1. P4S5 [P21/m]: rev-vdW-DF2 mean atomic volume 22 Å3/atom; vs experiment: volume = 23.20 Å³/atom (diffraction)
2. CaCu3Ti4O12 [Im-3], -1.5% biaxial strain in the (111) plane: DFT-PBEsol mean atomic volume 10 Å3/atom; vs experiment: unstrained CaCu3Ti4O12 (Im-3): volume = 10.15 Å³/atom (diffraction)
3. GeP, 2D sheet, ε_biax = +1.2% in plane: PW91 ionisation energy 5.7 eV
4. CdSnSeTe [R3m, #160]: DFT-PBEsol formation energy per atom -0.4 eV/atom
5. W2Nb [Fmmm, #69]: rev-vdW-DF2 calculated band-gap energy 0.0 eV
6. MgY4ScFe2 [R-3m]: SevenNet-l3i5 (machine-learned potential) (remark: without LO-TO splitting) top zone-centre optical mode 203 cm^-1
7. NiPt2Co [Cm, #8], uniaxial strain ε = -1.5% along [100]: PET-OMat-S (machine-learned potential) E_strain 2.338 meV per atom, uniaxial normal stress (compression negative) -3.786 GPa
8. ZrO2 [Pca21], +1% biaxial strain in the (100) plane: HSE06@PBE calculated direct band gap 5.993 eV; vs experiment: unstrained ZrO2 (monoclinic, P21/c): smallest direct gap = 5.3 eV (electron energy loss spectroscopy)